compound; symmetry; experimental value; method; least direct gap by evGW0 [eV]
SrCd2O3; Immm; -; evGW0 from r2SCAN; 2.27
As2S5; Fdd2; -; evGW0 from r2SCAN; 3.92
Hf1 Mg1 N2; R-3m, no. 166; -; evGW0 from r2SCAN; 3.71
Ca1 N2 Zr1; R-3m, no. 166; -; evGW0 from r2SCAN; 2.26
monoclinic magnesium wolframate; -; optical gap = 4.17 eV (at an unstated temperature, by ultraviolet–visible spectroscopy, on a sample made by solid-state reaction); evGW0 from r2SCAN; 5.73
As4 Hg1 In4 Se1; R3m, no. 160; -; evGW0 from r2SCAN; 0.36
Cu1 I4 Na5; I4/mmm, no. 139; -; evGW0 from r2SCAN; 3.58